Task: estimate the PET-OMAD-S (machine-learned potential) result for Al2PAs in P-4m2 (P-4m2 order with 22% unlike pairs).
Answer: energy of formation -0.50 eV per atom

Task: estimate the PBE result for ordered Sc0.6Ga0.4N in I4/mmm ((001) in-plane biaxial strain of +1.2%).
Answer: volume 11.1 Å³ per atom

Q: What does LDA give for BP (boron phosphide) in R3m?
A: The volume is 15.4 Å³ per atom.
Measurements on BP (F-43m) find a volume of 11.77 Å³/atom (diffraction).

Task: estimate the PBE+D3(BJ) result for a free-standing 2D crystal of Bi2Sb4Se6Te3 (biaxially strained in plane by +1.2%).
Answer: hole mass (harmonic mean over directions) 0.895 m_e